Within MACE-MPA-0 (machine-learned potential), monoclinic zinc metasilicate (ZnSiO3) (space group #12) is found to have a frequency of the lowest Γ-point optical mode (negative values denote imaginary frequencies) of 100.8 1/cm.
Within rSCAN, the wurtzite aluminum phosphide (11-20) surface (space group #186) (11.7 Å thick layer) is found to have an electron affinity χ of 3.9 eV.
the orthorhombic TiGeO4 (100) surface (space group #31) (4.4 Å thick layer) was studied in LDA+U (remark: doubtful: it includes the strain energy of another functional's geometry), where its surface formation energy equals 2.5 J/m2.
W2B (space group I4/mcm) was studied in PBE, where its average DOS within approximately ±0.2 eV of the Fermi level equals 0.581 states/eV per atom.
orthorhombic AuLiAsCl (space group #59) was studied in PBE+D3(BJ) (remark: doubtful: the k-mesh, or the interpolation on it, may be too coarse), where its average DOS within approximately ±0.2 eV of the Fermi level equals 0.162 states/eV per atom.
Vanadium substituting for Ti in cubic RuTiBa2O6 (space group #225) (1 of 4 replaced) was studied in r2SCAN (remark: doubtful), where its average DOS within approximately ±0.4 eV of the Fermi level equals 0.205 states/eV per atom, its spin polarization near the Fermi level equals -96.89 %, its total spin magnetic moment of the cell equals 7 Bohr magnetons and its max. atomic spin moment ms equals 1.216 Bohr magnetons.
Within PBE+D3(BJ), a nanosheet of trigonal TiZrBr2 (space group #156) (2-layer slab) (remark: doubtful) is found to have an electron work function of 4.1 eV.
Within PBE, the orthorhombic ReWB (110) surface (space group #69) (4.0 Å thick layer) is found to have a surface formation energy of 3.1 J/m2.
Within PBE+D3, Hg2AlIn3Se8 (space group C2) (remark: doubtful: it includes the strain energy of another functional's geometry) is found to have an enthalpy of formation of -0.5 eV atom⁻¹.
The (110) surface of MnCuZn2 (space group P4/mmm) (7.7 Å film) was studied in LDA (remark: doubtful: it includes the strain energy of another functional's geometry), where its surface formation energy equals 2.3 J/m2.
Within PBE, Sb substituting for W (site 2 of 2) in WMoN2 (space group P3m1) (1 in 8) is found to have an average DOS within approximately ±0.4 eV of the Fermi level of 0.468 states/eV per atom.
The point defect Pd_{Y}^0 in rhombohedral Pd4Y3 (space group #148) (28-atom simulation cell, Y-rich chemical potentials) was studied in PBEsol, where its defect formation enthalpy ΔHf equals 3.1 eV.
Within PBE, Sc2H3P3O9 (space group P63/m) is found to have a length of lattice vector a of 8.543 Å and a c-axis lattice parameter of 7.801 Å. Measurements on it find a = 8.306, c = 7.697 Å (293 K, diffraction).
The (100) surface of TiAl (space group P4/nmm) (5.6 Å film) was studied in LDA, where its average DOS within approximately ±0.2 eV of the Fermi level equals 1.000 states/eV per atom.
VTiSi2 (space group Pmmm) was studied in r2SCAN, where its average DOS within approximately ±0.4 eV of the Fermi level equals 0.631 states/eV per atom.
Within PET-OMat-S (machine-learned potential), the point defect Te_{Se}^0 (next to 3 Nb) in trigonal WNbSe2Te2 (space group #156) (24-atom host supercell, chemical potentials taken from the elemental phases) (remark: doubtful: it includes the strain energy of another functional's geometry) is found to have a defect formation enthalpy ΔHf of 1.0 eV.